Computed values

At the r2SCAN+rVV10 level, YScAu2Sn2 in #156 (remark: doubtful: the average over energy may be far from the value at the Fermi level itself, and can even change the other way) shows a density of states within about 0.2 eV of the Fermi level of 0.210 states/eV per atom.
According to OFR2, HfCo3B2 in P6/mmm (on the lattice of VCo3B2) has a density of states within about 0.2 eV of the Fermi level of 0.453 states/eV per atom and a largest spin moment on one atom of 0.001 μB.
At the GGA-PBEsol level, In2Ga2Al3As7 in #160 (lattice parameters set to In2Ga2Al3P7 values) shows an onset of strong absorption (10 per μm) of 2.237 eV, a reflectance at 589 nm of 36.59 %, a refractive index at 589 nm of 4.037, an extinction coefficient at 589 nm of 0.310, a refractive index at 193 nm of 1.246 and an extinction coefficient at 193 nm of 2.790.
At the rSCAN level, Fe2B in #140 shows a net moment of 1.56 μB per atom. As measured, it has a net moment of 1.27 μB/atom (at a low temperature, by magnetometry, on a single crystal).
According to SCAN, LuCu6N8 in #225 (lattice parameters set to LuCu6O8 values) (remark: doubtful: the run may have ended in a false, metastable or unconverged electronic or spin state) has a density of states within about 0.4 eV of the Fermi level of 0.601 states/eV per atom and a largest spin moment on one atom of 0.000 μB.
According to HSE06, Al5GaP5As in #1 has a calculated band gap of 2.16 eV.
At the PET-OMat-S (machine-learned potential) level, FeIr4 in #12 (-2% (001) biaxial strain) shows an energy relative to the unstrained cell of 22.98 meV/atom and a mean in-plane stress, positive in tension of -14.59 GPa.
According to GGA-PBEsol, Co4Al3Si in #123 has a density of states within about 0.2 eV of the Fermi level of 0.518 states/eV per atom, a spin polarisation near the Fermi level of 19.60 %, a shear modulus (Hill average) of 107.5 GPa, a Young's modulus (Hill average) of 273.7 GPa, an elastic constant C11 of 309.4 GPa and an elastic constant C12 of 148.3 GPa.